## SnCN2H5I3 [Amm2]
PET-MAD-S 1.6 (machine-learned potential) results
volume: 21.4 Å³/atom
experimental value: volume = 21.13 Å³/atom (340 K, diffraction)

## YMn6Sn4Ge2 [P6/mmm]
GGA-PBE results
net magnetic moment: 0.95 μB/atom
experimental value: saturation moment per atom = 0.9846 μB (hexagonal, Ge on 2c, single crystal, 1.8 K, DC magnetization)

## D019 Co3Mo, (10-10)-oriented surface, 4.4-Å-thick slab
RPBE results
remark: doubtful: it includes the strain energy of another functional's geometry
surface energy: 2.71 J/m2

## karrooite (Ti2MgO5) [Cmcm], (001)-oriented surface, 10.1-Å-thick slab
GGA-PBE results
ionization energy: 6.13 eV

## NbTi2N3 [I4/mmm], (001)-oriented surface, 19.2-Å-thick slab
r²SCAN results
mean distance to the nearest neighbour: 2.101 Å
distance between the film's outermost nuclei: 17.37 Å
shortest distance between two atoms: 2.045 Å

## AlTi [P4/nmm], (100)-oriented surface, 7.0-Å-thick slab
GGA-PBEsol results
work function: 3.58 eV

## InN, (10-10)-oriented surface, 12.3-Å-thick slab
GGA-PBE results
calculated band gap: 0.25 eV
experimental value: bulk InN (P63mc): band gap = 0.69 eV

## PtNi [R-3m], (10-10)-oriented surface, 5.4-Å-thick slab
GGA-PBEsol results
density of states within about 0.2 eV of the Fermi level: 1.671 states/eV per atom
spin polarisation near the Fermi level: -55.47 %
largest spin moment on one atom: 0.872 μB

## InTeI, Sb replacing Te in a sheet, 12.5% Sb substitution
HSE06@PBE results
remark: doubtful
net spin moment of the cell: 1 μB

## Mg2GeSiN4 [Pc]
GGA-PBEsol results
calculated band gap: 3.41 eV

## Ga2CO [R3m], F replacing O, site fraction 1/7
GGA-PBEsol results
density of states within about 0.4 eV of the Fermi level: 0.106 states/eV per atom

## Al5Cu2 [P-1], (010)-oriented surface, 17.0-Å-thick slab
LDA results
surface energy: 1.22 J/m2

## R8 Ge [R-3], P substituting for Ge (site 2 of 2), 1 in 32
r2SCAN+SOC results
remark: doubtful: it includes the strain energy of another functional's geometry
substitution energy: 0.35 eV

## Hg2ZnSeTe2 [Imm2], (100) surface, 8.8 Å film
HSEsol results
electron affinity: 4.19 eV

## Ta3Nb2VN6 [P321]
PET-OMAD-S (machine-learned potential) results
formation energy: -1.29 eV/atom

## beta-FeTe, neutral native Fe interstitial, 32-atom simulation cell
r²SCAN results
density of states within about 0.4 eV of the Fermi level: 0.551 states/eV per atom
spin polarisation near the Fermi level: -1.78 %
net spin moment of the cell: 45.53 μB
largest spin moment on one atom: 2.870 μB

## W4SSe7 [Pm], P replacing Se (site 2 of 7), site fraction 1/14
LDA results
remark: doubtful: it includes the strain energy of another functional's geometry
substitution energy: 1.22 eV

## ZrSn2S6 [C2/m], sheet, 1 layer
LDA results
mean electron effective mass: 0.55 m_e

## AuCuSn2 [P-6m2], (11-20) surface, 4.2 Å film
GGA-PBEsol results
mean distance to the nearest neighbour: 2.568 Å
distance between the film's outermost nuclei: 2.607 Å
shortest distance between two atoms: 2.398 Å

## ThCr2Si2-type BaRh2As2 [I4/mmm]
rev-vdW-DF2 results
formation energy: -0.69 eV/atom

## ZrHfO4 [I-4m2]
HSE06@PBE results
calculated band gap: 6.03 eV

## Nb2LiNaBr12 [Pc], nanosheet, 1-layer
PBE+D3(BJ) results
cleavage energy: 0.27 J/m2

## Sn6CuAu5 [R-3]
PET-OMAD-S (machine-learned potential) results
formation energy: -0.18 eV/atom

## baddeleyite (ZrO2), (010)-oriented surface, 5.2-Å-thick slab
rigid-ion Morse (force field) results
surface energy: 3.77 J/m2
experimental value: ZrO2 (monoclinic, P21/c): mean surface energy = 2.9 J/m² (surface enthalpy, hydrated surface, averaged over facets, calorimetry on nanoparticles)